HSE06@PBE predicts that Au3 Cs1 Se2 in P-3m1, No. 164 (on the lattice of RbAu3Se2) has a calculated E_gap of 2.40 eV.
GFN1-xTB (tight binding) predicts that Si7 Sn1 in R3m, No. 160 has a volume per atom of 23.0 Å³/atom.
GW (G₀W₀@PBE) predicts that orthorhombic GeS in Pnma has a calculated E_gap of 1.37 eV. When it is measured, the band gap is 1.6 eV.
LDA predicts that Cd1 Hg1 Te2 in P3m1, No. 156 (+2% biaxial strain in the (0001) plane) (remark: without LO-TO splitting) has a maximum zone-center phonon frequency (no LO-TO splitting) of 147 1/cm.
r²SCAN predicts that molybdenum(IV) oxide in Fm-3m, No. 225 (remark: doubtful: it includes the strain energy of another functional's geometry) has a relative energy (rutile phase = 0) of 47.97 meV per atom.
PBE+D3(BJ) predicts that H4 Mg1 O4 Zn1 in P2/m, No. 10 has a formation energy per atom of -1.49 eV atom⁻¹.
LDA gives m-zirconium oxide a volume per atom of 11.3 Å³/atom. In experiments on ZrO2 (P21/c), the volume is 11.73 Å³/atom (298 K, diffraction).
r²SCAN gives Ca2 O6 Ti1 Zr1 in P4/mmm, No. 123 (at 2 GPa) (remark: doubtful) a hole effective mass (harmonic mean over directions) of 1.316 m_e.